In experiments on Ge (Fd-3m), the volume is 22.64 Å³/atom (298 K, diffraction). PBEsol predicts that 2H-Ge has a volume of 22.8 Å³/atom.
Experiment gives unstrained NbAs (I41md) a volume of 17.39 Å³/atom (diffraction). PET-OMat-S (machine-learned potential) predicts that NbAs (I41md, tetragonal) (biaxial ε_∥ = -2%, (110) plane) has a volume of 17.3 Å³/atom.
Experiment gives NbC (Fm-3m) a volume of 11.16 Å³/atom (diffraction). PET-MAD-S 1.6 (machine-learned potential) gives rock-salt NbC a volume of 11.4 Å³/atom.
GFN1-xTB (tight binding) predicts that cubic spinel ZnGa2O4 has a volume of 11.7 Å³/atom.
MACE-MPA-0+D3(BJ) (machine-learned potential) predicts that SnSi7C8 (Cm, monoclinic) (biaxial ε_∥ = -1%, (001) plane) has a volume of 10.8 Å³/atom.
In experiments on SiSe2 (Ibam), the volume is 28.28 Å³/atom (diffraction). optB88-vdW gives SiSe2 (P42/mnm, tetragonal) a volume of 22.5 Å³/atom.
PBE predicts that CdGe4Se2Te3 (I4mm, tetragonal) has a volume of 26.8 Å³/atom.
revPBE+D3(BJ) predicts that PbSiAs2 (R3m, rhombohedral) has a volume of 27.3 Å³/atom.
PBEsol gives HfTi3O8 (C2/m, monoclinic) (biaxial ε_∥ = +4.5%, (100) plane) a volume of 11.2 Å³/atom.
BLYP predicts that K2BrI (P4/mmm, tetragonal) has a volume of 44.4 Å³/atom.
MACE-MPA-0 (machine-learned potential) predicts that PtCrO2 (C2/m) (+1.2% uniaxial strain along [001]) has a volume of 11.9 Å³/atom.
Experiment gives Au (Fm-3m) a volume of 16.88 Å³/atom (293 K, diffraction). PBEsol predicts that Au (Im-3m) has a volume of 17.0 Å³/atom.